DFT results

Ga3AlN4 [Pm], neutral Al-on-Ga antisite (site 1 of 3), 32-atom cell; PBEsol+D3(BJ); calculated widest gap in the density of states around E_F: 2.489 eV; calculated occupied-unoccupied gap: 2.489 eV [experiment: Ga3AlN4 (alloy, P63mc): band gap = 3.95 eV (film, 106 nm, 300 K, spectroscopic ellipsometry)]
scandium indium nitride (ScInN2) [R-3m, #166], neutral V_In center, supercell size: 28 atoms; DFT-HSE06 (remark: doubtful: the moment doesn't fit the electron count, so bands are partly filled on this k-mesh); calculated widest gap in the density of states around E_F: 2.545 eV; calculated occupied-unoccupied gap: 0.000 eV; total magnetic moment per cell: 2.753 Bohr magnetons; maximum site-projected spin moment: 0.371 Bohr magnetons
cadmium tin molybdenum oxide (CdSnMoO6) [P312, #149]; DFT-r2SCAN; calculated widest gap in the density of states around E_F: 2.181 eV; calculated occupied-unoccupied gap: 2.181 eV
LuAl3N4 [P3m1], Cd substituting for Al (site 3 of 3), 16.7% Cd; DFT-HSE06 (remark: doubtful); calculated widest gap in the density of states around E_F: 2.128 eV; total magnetic moment per cell: 0.120 Bohr magnetons; maximum site-projected spin moment: 0.100 Bohr magnetons
barium copper selenide (BaCu2Se2) [I4/mmm, #139], Cl_Se center, on 1 of 10 sublattice sites; PBE+D3; calculated widest gap in the density of states around E_F: 0.721 eV; calculated occupied-unoccupied gap: 0.000 eV [experiment: undoped BaCu2Se2 (Pnma): band gap = 1.63 eV (diffuse reflectance)]
PbCdSSe [R3m, #160], Sb_Pb center, on 1 of 7 sublattice sites; DFT-PBEsol; calculated widest gap in the density of states around E_F: 0.910 eV; calculated occupied-unoccupied gap: 0.000 eV
marcasite iron disulphide [Pnnm, #58], Cl_S center, on 1 of 16 sublattice sites; DFT-r2SCAN (remark: doubtful); calculated widest gap in the density of states around E_F: 0.461 eV
SnGe3Se2Te2 [Pm, #6]; PBE0@PBE; calculated widest gap in the density of states around E_F: 1.036 eV; calculated occupied-unoccupied gap: 1.036 eV
cadmium diphosphide [I4_122, #98], Ge_P center, on 1 of 16 sublattice sites; DFT-r2SCAN; calculated widest gap in the density of states around E_F: 0.845 eV; calculated occupied-unoccupied gap: 0.000 eV [experiment: undoped CdP2 (P43212): band gap = 2.02 eV (single crystal, 293 K)]
indium gallium aluminum nitride (InGaAlN3) [Imm2, #44], neutral V_In center, supercell size: 30 atoms; DFT-PBE; calculated widest gap in the density of states around E_F: 0.833 eV; calculated occupied-unoccupied gap: 0.234 eV
antifluorite Na2Se [Fm-3m], K substituting for Na, 1 in 32; HSE06@PBE; calculated widest gap in the density of states around E_F: 2.861 eV; calculated occupied-unoccupied gap: 2.861 eV
Sb2SSeI2 [Pmn2_1, #31], neutral H_i center, supercell size: 24 atoms; PBE+D3(BJ); calculated widest gap in the density of states around E_F: 1.107 eV; calculated occupied-unoccupied gap: 0.000 eV
HZO [P-4m2, #115], +2.4% biaxial strain in the (001) plane; HSE06@PBE; calculated widest gap in the density of states around E_F: 5.789 eV; calculated occupied-unoccupied gap: 5.789 eV
B1 lead(II) telluride, Sb_Te center, on 1 of 16 sublattice sites; DFT-PBEsol; calculated widest gap in the density of states around E_F: 0.435 eV; calculated occupied-unoccupied gap: 0.000 eV [experiment: undoped PbTe (rock salt, Fm-3m): band gap = 0.19 eV (4 K, earlier experiment)]
Na-Ba-Bi compound NaBaBi [P31m, #157], neutral V_Bi center (next to 6 Ba and 3 Na), supercell size: 27 atoms; HSEsol (remark: doubtful: the step to a band edge, which was taken from another method's bands, may not hold here); calculated widest gap in the density of states around E_F: 0.380 eV; calculated occupied-unoccupied gap: 0.000 eV
Sc2YInAl2N6 [P1, #1], C_N center (site 2 of 6), C doping level: 16.7%; DFT (LDA) (remark: doubtful: the moment doesn't fit the electron count, so bands are partly filled on this k-mesh); calculated widest gap in the density of states around E_F: 1.483 eV; calculated occupied-unoccupied gap: 0.000 eV
indium aluminum oxide (InAlO3) [C2/m, #12]; HSE06@PBE; calculated widest gap in the density of states around E_F: 3.995 eV; calculated occupied-unoccupied gap: 3.995 eV
Ge7Si9 [Pm, #6], P_Si center (site 5 of 9), on 1 of 18 sublattice sites; DFT-r2SCAN; calculated widest gap in the density of states around E_F: 0.512 eV; calculated occupied-unoccupied gap: 0.000 eV
Mg16O15N [Im-3m, #229]; SCAN; calculated widest gap in the density of states around E_F: 4.686 eV; calculated occupied-unoccupied gap: 0.000 eV
Sn2GeSiO8 [Imm2, #44]; DFT-HSE06; calculated widest gap in the density of states around E_F: 3.601 eV; calculated occupied-unoccupied gap: 3.601 eV
Cd2SSe [R3m, #160]; DFT-HSE06; calculated widest gap in the density of states around E_F: 1.602 eV; calculated occupied-unoccupied gap: 1.602 eV
germanium carbide [P3m1, #156], neutral V_Ge center (site 3 of 5), supercell size: 30 atoms; DFT-r2SCAN (remark: doubtful: the moment doesn't fit the electron count, so bands are partly filled on this k-mesh); calculated widest gap in the density of states around E_F: 0.443 eV; calculated occupied-unoccupied gap: 0.000 eV
Sn2S3Se [Ima2], neutral H interstitial, 24-atom cell; SCAN; calculated widest gap in the density of states around E_F: 0.805 eV; calculated occupied-unoccupied gap: 0.000 eV
In4GaAlN6 [P3m1], neutral N vacancy (site 4 of 6), 36-atom cell; revPBE+D3(BJ); calculated widest gap in the density of states around E_F: 0.565 eV; calculated occupied-unoccupied gap: 0.000 eV